DFT results

| compound | symmetry | case | theory | result | experimental value |
|---|---|---|---|---|---|
| rhombohedral gallium monophosphide | R-3m, No. 166 | - | DFT (PBEsol) | volume 20.2 Å³ per atom | GaP (F-43m): volume = 20.24 Å³/atom (diffraction) |
| rhombohedral GaAl2B2N5 | R3m, No. 160 | - | optB88-vdW | theoretical smallest direct gap 3.496 eV | - |
| Fe4As | Pm-3m | - | DFT (PBEsol) | net magnetic moment 1.92 μB per atom | - |
| Zn2NBr | - | freestanding sheet, in-plane εxx = εyy = -2% | HSE06@PBE | theoretical band gap 1.78 eV | - |